First-principles data

Task: estimate the r²SCAN result for Sr₂Au₃Zn₄Sn [#115].
Answer: volume 21.7 Å³ per atom

Q: What does r2SCAN+rVV10 give for Sm8CrTe13Cl [Cmc21]?
A: The volume is 29.4 Å³ per atom.
In the lab, it shows a volume of 29.10 Å³/atom (153 K, diffraction).